DFT results

According to r2SCAN+rVV10, corrected for spin-orbit coupling, bytízite (Cu3SbSe3) has a formation enthalpy of -0.17 eV atom⁻¹. Experiment gives it a formation enthalpy of -164 kJ/mol, or -0.2428 eV/atom (powder, 298 K, EMF).

At the r2SCAN+rVV10, corrected for spin-orbit coupling level, TlPbI3 (Cmcm) shows a formation enthalpy of -0.65 eV atom⁻¹.

At the BEEF-vdW level, ThSi2-type BaGe2 (I41/amd) shows a formation enthalpy of -0.52 eV atom⁻¹.

According to PBE+D3, KSbSe2 (#2) has a formation enthalpy of -0.70 eV atom⁻¹.